{"formula": "Ba4AlFeNb2O12", "sg": "Amm2, No. 38", "case": "+4.5% uniaxial strain along [010], other dimensions held", "xc": "PBE", "net magnetic moment μ [μB per atom]": 0.2}
{"formula": "MnPtTe2", "sg": "P-3m1", "case": "+0.75% uniaxial strain along [11-20]", "xc": "PBE", "net magnetic moment μ [μB per atom]": 0.0}
{"formula": "half-Heusler NiMnSb", "sg": "F-43m", "case": "at 15 GPa", "xc": "r²SCAN", "net magnetic moment μ [μB per atom]": 1.3, "observed": "NiMnSb (F-43m) at ambient pressure: saturation moment per atom 1.4 μB (ground state)"}
{"formula": "Bi2AlFeO6", "sg": "Cm", "case": "on the lattice of Bi2RuFeO6", "xc": "RPBE", "net magnetic moment μ [μB per atom]": 0.5}
{"formula": "HfNbTi2O8", "sg": "Cmm2, No. 35", "case": "at 10 GPa", "xc": "r²SCAN", "net magnetic moment μ [μB per atom]": 0.1}
{"formula": "CsTiOSe", "sg": "Pmm2, No. 25", "xc": "vdW-DF2", "net magnetic moment μ [μB per atom]": 0.2}
{"formula": "K2CdMnF6", "sg": "P4/mmm, No. 123", "xc": "r²SCAN", "net magnetic moment μ [μB per atom]": 0.0}
{"formula": "WCr3O8", "sg": "Cmmm, No. 65", "xc": "r²SCAN", "net magnetic moment μ [μB per atom]": 0.7}
{"formula": "VS2", "case": "freestanding sheet", "xc": "WC", "net magnetic moment μ [μB per atom]": 0.3}
{"formula": "CoFe", "sg": "Cmmm", "case": "+3% uniaxial strain along [100]", "xc": "PBEsol", "net magnetic moment μ [μB per atom]": 2.2, "observed": "unstrained Fe0.5Co0.5 (Pm-3m): saturation moment per atom 2.42 μB (magnetization)"}
{"formula": "FeCoNi2", "sg": "R-3m, No. 166", "case": "-0.5% biaxial strain in the (0001) plane", "xc": "PBEsol", "net magnetic moment μ [μB per atom]": 1.4}
{"formula": "BaCoCO2", "sg": "P4/mmm, No. 123", "case": "on the lattice of SrCoCO2", "xc": "PBEsol", "net magnetic moment μ [μB per atom]": 0.1}
{"formula": "WMoZn12", "sg": "R-3m", "xc": "PBE", "net magnetic moment μ [μB per atom]": 0.0}
{"formula": "PrBiTe2Cl2", "sg": "P4mm, No. 99", "case": "+1% uniaxial strain along [110], other dimensions held", "xc": "PBE+D3(BJ)", "net magnetic moment μ [μB per atom]": 0.3}
{"formula": "Sr3ZrTiRuO9", "sg": "P3m1", "case": "-2.4% uniaxial strain along [0001], other dimensions held", "xc": "PBEsol", "net magnetic moment μ [μB per atom]": 0.1}
{"formula": "H2NiO2", "sg": "C2/m", "xc": "LDA+U", "net magnetic moment μ [μB per atom]": 0.0}
{"formula": "Co5Ag2Cu", "sg": "P3m1, No. 156", "case": "-0.75% biaxial strain in the (0001) plane", "xc": "PBEsol", "net magnetic moment μ [μB per atom]": 1.0}
{"formula": "ZrMo3Fe3Si6", "sg": "Cmm2, No. 35", "xc": "r²SCAN", "remark": "not the ground state", "net magnetic moment μ [μB per atom]": 0.6}
{"formula": "spinel CdCr2S4", "case": "+0.5% biaxial strain in the (001) plane", "xc": "r²SCAN", "net magnetic moment μ [μB per atom]": 0.9, "observed": "CdCr2S4 (Fd-3m): net moment 0.857 μB/atom (at 2 K, by SQUID magnetometry, on a single crystal)"}
{"formula": "Heusler Ni2MnSn", "sg": "Fm-3m, No. 225", "case": "-2.25% biaxial strain in the (111) plane, other dimensions held", "xc": "PBE", "net magnetic moment μ [μB per atom]": 1.0, "observed": "unstrained Ni2MnSn (Fm-3m): saturation moment per atom 1.012 μB (saturation magnetisation)"}
{"formula": "MnSnTa2O8", "sg": "C2/m, No. 12", "case": "spins alternating (010) planes", "xc": "PBEsol", "net magnetic moment μ [μB per atom]": 0.0}
{"formula": "Co2FeIn", "sg": "P4/mmm, No. 123", "case": "on the lattice of Co2FeAl", "xc": "PBE", "net magnetic moment μ [μB per atom]": 1.3}
{"formula": "Ni3TeO6", "sg": "R3, No. 146", "case": "spins ferromagnetic", "xc": "PBE+U", "net magnetic moment μ [μB per atom]": 0.6}
{"formula": "ordered MnS0.5Se0.5", "sg": "R-3m, No. 166", "xc": "r²SCAN", "net magnetic moment μ [μB per atom]": 0.0}